Calculations on tetragonal Cu2Ir (I4/mmm, tetragonal) ((110) in-plane biaxial strain of -1.5%) with PBEsol yield a computed bandgap energy of 0.00 eV.
With PBE, we obtain for trigonal ordered ZnSe0.5Te0.5 (P3m1, trigonal) (+3% axial strain in the [0001] direction) a computed bandgap energy of 0.31 eV. Experimentally, unstrained ZnSe0.5Te0.5 (alloy, F-43m) has a band gap of 2.3 eV.
With r2SCAN, we obtain for orthorhombic indium monosulfide a computed bandgap energy of 1.28 eV. Experimentally, InS (Pnnm) has a band gap of 1.9 eV (single crystal, 300 K, optical measurements).
Calculations on cubic CuNa3Br4 (P-43m, cubic) with HSEsol yield a computed bandgap energy of 3.39 eV.
With r2SCAN, we obtain for BaSrZr2O6 (Amm2) a computed bandgap energy of 3.86 eV.
Calculations on orthorhombic ordered Sn0.5Ge0.5Se (Pmc21, orthorhombic) (+2% axial strain in the [100] direction) with GLLB-SC yield a computed bandgap energy of 1.35 eV.
With PBE, we obtain for monoclinic ordered Ga0.4Al0.6 (C2/m, monoclinic) ((001) in-plane biaxial strain of -2.4%) a computed bandgap energy of 0.00 eV.
With mBJ, we obtain for cubic Ti2BiKO6 (Fm-3m, cubic) a computed bandgap energy of 2.49 eV. In the lab, K0.5Bi0.5TiO3 (alloy, P4mm) shows an optical gap of 3.01 eV (ceramic, direct-gap Tauc plot, UV-visible Tauc plot).
Calculations on rhombohedral Mg2BVO6 (R3, rhombohedral) (-4.5% axial strain in the [11-20] direction) with HSE06 yield a computed bandgap energy of 4.43 eV.
With PBE+D3(BJ), we obtain for orthorhombic ReMo2WS8 (Imm2, orthorhombic) ((010) in-plane biaxial strain of +0.8%) a computed bandgap energy of 0.00 eV.
Calculations on hexagonal GaLuO3 (P63/mmc, hexagonal) ((11-20) in-plane biaxial strain of -0.8%) with PBE (remark: doubtful) yield a computed bandgap energy of 2.54 eV.
Calculations on Al3GaN4 (Pm-3m) (+2.25% biaxial strain in the (001) plane, other dimensions held) with HSE06@PBE yield a computed bandgap energy of 2.70 eV. When Al0.75Ga0.25N (alloy, wurtzite, P63mc) is measured, the band gap is 5.25 eV (film, 300 K, deep-UV photoluminescence).
Calculations on CdSn2O5 (Cmcm) (-4.5% biaxial strain in the (001) plane) with PBEsol yield a computed bandgap energy of 0.71 eV.
Calculations on NaLaTi2O6 (I-42m) with MS2 yield a computed bandgap energy of 2.46 eV.
With PBE+rVV10L, we obtain for tetragonal La2MgO4 (I4/mmm, tetragonal) (+1.6% axial strain in the [110] direction) a computed bandgap energy of 2.48 eV.
Calculations on tetragonal TeMoO6 (P4/mbm, tetragonal) (P = 15 GPa) with HSE06@PBE yield a computed bandgap energy of 2.41 eV.
With HSE06, we obtain for NiAs-type AlAs (P63/mmc) a computed bandgap energy of 0.00 eV. In the lab, AlAs (F-43m) shows a band gap of 2.13 eV (indirect).
Calculations on cubic perovskite cesium calcium chloride (Pm-3m, cubic) ((110) in-plane biaxial strain of -3%) with GW (G0W0@PBE) yield a computed bandgap energy of 8.17 eV.
Calculations on orthorhombic SnGeSi2O8 (Pmmm, orthorhombic) (+2.4% axial strain in the [010] direction) with HSE06@PBE yield a computed bandgap energy of 4.10 eV.
Calculations on HfMoTiO6 (Imm2) with PBE yield a computed bandgap energy of 0.38 eV.
Calculations on orthorhombic SnPbSSe (Pmm2, orthorhombic) (+1.2% [100]/[010] shear strain) with r2SCAN yield a computed bandgap energy of 0.00 eV.
With r2SCAN, we obtain for cubic Cs2TiCl6 (cesium hexachlorotitanate) (Fm-3m, cubic) a computed bandgap energy of 2.59 eV. In the lab, Cs2TiCl6 (Fm-3m) shows an optical gap of 2.54 eV (film, optical absorption onset).
With GLLB-SC, we obtain for 10H-zinc sulfide (+1.5% biaxial (0001) strain at constant perpendicular cell length) a computed bandgap energy of 3.54 eV. In experiments on unstrained ZnS (sphalerite, F-43m), the band gap is 3.6 eV (at Γ).
With PBE, we obtain for hexagonal TlCo2Li (P63/mmc, hexagonal) a computed bandgap energy of 0.00 eV.
Calculations on Ti3Nb3Al2C4 (P3m1) (+1.5% biaxial strain in the (0001) plane, other dimensions held) with LDA yield a computed bandgap energy of 0.00 eV.
Calculations on tetragonal WTiO5 (I4mm, tetragonal) with r2SCAN+rVV10 yield a computed bandgap energy of 1.09 eV.
With LDA, we obtain for monoclinic PtHfS4 (P2/m, monoclinic) ((100) in-plane biaxial strain of +2.4%) a computed bandgap energy of 0.47 eV.
Calculations on YTaO4 (P-4m2) with AM05 yield a computed bandgap energy of 2.31 eV. In experiments on YTaO4 (phase not stated), the optical gap is 5.0 eV (luminescence excitation spectrum).
Calculations on rhombohedral LuYO3 (R3c, rhombohedral) (-0.75% axial strain in the [11-20] direction) with PBE0 yield a computed bandgap energy of 6.79 eV.
Calculations on CoMnO3 (R-3) (-1.5% uniaxial strain along [0001]) with PBEsol yield a computed bandgap energy of 0.00 eV.
Calculations on rhombohedral Ga3AlCdMgS8 (R3m, rhombohedral) with r2SCAN yield a computed bandgap energy of 1.87 eV.
Calculations on Sc3InN4 (R-3m) with PBE0 yield a computed bandgap energy of 2.44 eV.